Computed values

| Compound | Symmetry | Case | lab value | Method | Result |
|---|---|---|---|---|---|
| FeZr3 | #121 | - | FeZr3 (Cmcm): volume 20.09 Å³/atom (diffraction) | DFT-PBEsol | volume 18.8 Å³/atom |
| LBO (LiB3O5) | - | (2 0 1) slab | - | DFT-r2SCAN | surface energy 0.58 J/m2 |
| cubic SrVO3 | Pm-3m | - | - | DFT-r2SCAN | density 5.47 g/cm³; cohesive energy 6.04 eV/atom; states at Fermi level 0.273 per eV per atom |
| C54 TiGe2 | Fddd | (001) surface | - | DFT-r2SCAN | surface energy 1.64 J/m2 |